Calculated properties

Within RPBE, Na6S5O [P31m, no. 157] (biaxial ε∥ = +1.2%, (0001) plane) is found to have a calculated energy band gap of 1.0 eV. Within r2SCAN, FeCrBP [Pmn2_1, no. 31] is found to have a near-Fermi-level density of states (DOS, window half-width ≈ 0.2 eV) of 0.470 states/eV per atom, a spin polarization near EF of 5.25 % and a highest spin magnetic moment among all atomic sites of 1.567 μ_B. Within SevenNet-0 (machine-learned potential), ordered Hf0.5Zr0.5GeO4 [I-4, no. 82] is found to have a bulk modulus K of 208 GPa. CdPbSeTe [R3m, no. 160] was studied in mBJ, where its calculated energy band gap equals 0.7 eV. Within AM05, AlWN2 [P3m1, no. 156] (biaxial ε∥ = -1.2%, (0001) plane) is found to have an average volume per atom of 11 Å³ per atom. PtNbSSe3 [P3m1, no. 156] was studied in PBE (remark: doubtful: it includes the strain energy of another functional's geometry), where its formation energy per atom equals -0.6 eV/atom. NbScY2O7 [Cm, no. 8] (biaxial ε∥ = +1.2%, (010) plane) was studied in PBE, where its distance from O to its farthest first-shell neighbor equals 2.340 Å and its strain component in the direction normal to (010) equals -1.532 %. Within LDA, alpha-Sn [Fd-3m] (-0.75% biaxial strain in the (001) plane) is found to have a near-Fermi-level density of states (DOS, window half-width ≈ 0.2 eV) of 0.052 states/eV per atom, an energy difference ΔE with respect to the unstrained lattice of 0.752 meV per atom and a mean in-plane stress σ∥ (positive = tensile) of -0.507 GPa. CoWHf [Fmmm, no. 69] (biaxial ε∥ = -0.75%, (100) plane) was studied in PBEsol, where its average volume per atom equals 15 Å³ per atom. In experiments on unstrained ZrSe2 (CdI2 type, P-3m1), a = 3.8 Å. In experiments on unstrained ZrSe2 (P-3m1), the density is 5.47 g/cm³. ZrSe2 (zirconium diselenide) [P-3m1, no. 164] (-1.5% [11-20] uniaxial strain) was studied in PBE+D3(BJ), where its unit-cell parameter a equals 3.728 Å, its unit-cell parameter c equals 6.026 Å, its crystal density equals 5.758 g/cc, its mean NN distance equals 2.674 Å, its shortest bond length from Zr to its first coordination sphere equals 2.674 Å and its distance from Zr to its farthest first-shell neighbor equals 2.684 Å. Within MACE-MPA-0 (machine-learned potential), ZnCdNiFe [Pmm2, no. 25] is found to have a VRH shear modulus G of 33.97 GPa, a Young's modulus (Voigt–Reuss–Hill average) of 91.91 GPa, a νH of 0.353, a speed of sound (longitudinal, polycrystalline) of 4.225 km/s, a polycrystalline transverse sound velocity of 2.016 km/s and an elastic Debye temperature θD of 276.7 K. As measured, HfO2 (P21/c) has a volume of 11.53 Å³/atom (diffraction). HfO2 [P42/nmc] was studied in PBE, where its average volume per atom equals 11 Å³ per atom.